Computed values

In experiments on Al2O3 (R-3c), the volume is 8.47 Å³/atom (diffraction). Within first-order quasi-harmonic phonons in HSE06 (with r2SCAN's k-mesh correction), α-Al2O3 is found to have a quasi-harmonic atomic volume at room temperature (HSE06) of 8.56 Å^3/atom and a fraction of the positive contribution to thermal expansion canceled by modes with negative Grüneisen parameters at room temperature (HSE06) of 0.00 %.